DFT results

r2SCAN+D3(BJ) gives monoclinic GeO2 in C2/m a calculated energy band gap of 3.09 eV. As measured, GeO2 (rutile, P42/mnm) has a band gap of 4.68 eV (10 K, optical absorption).
TM predicts that CaAgSeCl in R-3m has a calculated energy band gap of 1.71 eV.
r2SCAN predicts that Ti2GeN in P63/mmc has a calculated energy band gap of 0.00 eV.
PBEsol predicts that monoclinic Ga2Ge2O7 in C2/m has a calculated energy band gap of 2.47 eV.
WC predicts that A15 V3Ir (+3.6% biaxial strain in the (111) plane, other dimensions held) has a calculated energy band gap of 0.00 eV. Measurements on unstrained V3Ir (A15, Pm-3n) find a band gap of 0 eV (a metal, no gap).
HSE12 predicts that tetragonal In5P4Sb in I-4m2 (-3% biaxial strain in the (001) plane, other dimensions held) has a calculated energy band gap of 1.21 eV.
HSE03 gives Ca3AlO in Pm-3m (-0.5% uniaxial strain along [110]) a calculated energy band gap of 0.00 eV.
HSE06 gives Rb2ZrBr6 in I4/m a calculated energy band gap of 3.94 eV.
AK13 gives rhombohedral Sn3SSe5 in R3 (+1.2% shear strain between [1-100] and [11-20]) a calculated energy band gap of 1.42 eV. As measured, unstrained Sn3SSe5 (alloy, P-3m1) has an optical gap of 1.41 eV (300 K, piezoreflectance).
MN12-SX gives ZnWN2 in P63/mmc (-1.5% biaxial strain in the (10-10) plane) a calculated energy band gap of 1.09 eV.
HSE06 predicts that tetragonal Cs3AuI2 in I4/mmm has a calculated energy band gap of 3.42 eV.
PBEsol gives tetragonal CsRbAgCl7 in I-4m2 a calculated energy band gap of 0.91 eV.